Computed values

NbW2Mo3 (space group Amm2); r2SCAN meta-GGA; electron-phonon coupling constant λ 0.266; electrons' mean free path at 300 K 18.27 nm
MgSc2Sn (space group P4/mmm); LAK; density of states within about 0.2 eV of the Fermi level 1.021 states/eV per atom; mean Fermi velocity 2.803 10⁵ m/s
Sb2Te3 (space group Fdd2); SevenNet-0 (machine-learned potential); bulk modulus 16 GPa [measured: Sb2Te3 (alpha, rhombohedral, R-3m): bulk modulus 36.1 GPa (powder, equation of state from earlier experiments)]
Ag6In (space group C2/m); r2SCAN meta-GGA; volume 17.9 Å³/atom
ordered In0.5Ga0.5As0.75Sb0.25 (space group Cmm2); PET-OMat-S (machine-learned potential); formation energy -0.21 eV/atom
CoNi2 (space group I4/mmm), biaxially strained by +0.5% in the (001) plane; EAM (force field); volume 11.8 Å³/atom
ordered ScZn0.75Mg0.25 (space group R-3m); r2SCAN meta-GGA; calculated band gap 0.00 eV
Ta4NiPd5 (space group Cmmm); PET-OMat-S (machine-learned potential); bulk modulus 182 GPa
Mo8Pd (space group I4/mmm); PET-MAD-S 1.6 (machine-learned potential); lowest optical phonon at the zone centre (negative if imaginary) 97.04 cm⁻¹
CdMg4SSe4 (space group I-4m2); GGA-PBEsol; shear modulus (Hill average) 15.44 GPa; Young's modulus (Hill average) 42.01 GPa; elastic constant C11 76.47 GPa; elastic constant C12 31.11 GPa; elastic constant C13 44.49 GPa
SrMgIrGa (space group R3m), on the lattice of SrMgNiGa; DFT-LDA; density of states within about 0.2 eV of the Fermi level 0.520 states/eV per atom
SrYPb4 (space group I-4m2); HISS (remark: without LO-TO splitting); highest zone-center phonon 129 cm-1
YSc2In3S6 (space group C2/m), cell parameters taken from YSc2In3Se6; vdW-DF-cx; calculated smallest direct gap 1.215 eV
fluorite-type PtAl2, under uniaxial strain of +2.4% in the [111] direction, other dimensions fixed; SevenNet-l3i5 (machine-learned potential); lowest optical phonon at the zone centre (negative if imaginary) 179.1 cm⁻¹
SrPt2ZnCd (space group I-4m2); HSE06 hybrid DFT; calculated band gap 0.00 eV
In3SbSeS (space group Cmcm); AM05 (remark: doubtful: it includes the strain energy of another functional's geometry); energy of mixing from In3SbSe2 and In3SbS2 in the I4/mmm structure 0.026 meV/atom
LaPdMnGe2 (space group I-4m2), biaxially strained by -1% in the (110) plane; DFT-LDA; density of states within about 0.2 eV of the Fermi level 0.587 states/eV per atom; spin polarisation near the Fermi level -4.58 %; largest spin moment on one atom 3.264 μB
KHg2AlS4 (space group I222), under 1 GPa pressure; GGA-PBEsol; volume 24.2 Å³/atom
MgY2Al (space group Fm-3m); SG4; lowest optical phonon at the zone centre (negative if imaginary) 157.7 cm⁻¹
MgCdSTe (space group R3m); r2SCAN meta-GGA (remark: doubtful); lattice thermal conductivity along the c axis at 300 K 5.071 W/(m K)
Sr2RuGaN (space group P4/mmm); WC; density of states within about 0.2 eV of the Fermi level 0.439 states/eV per atom
ordered In0.5Al0.5S (space group C2/c), cell parameters taken from InAlSe2; GGA-PBEsol; calculated band gap 0.74 eV
MgAl2Te4 (space group P-42m); DD-r²SCANH; calculated smallest direct gap 2.809 eV
Cs2Cd3Zr2S8 (space group P-1); GGA-PBEsol (remark: without LO-TO splitting); highest zone-center phonon 392 cm-1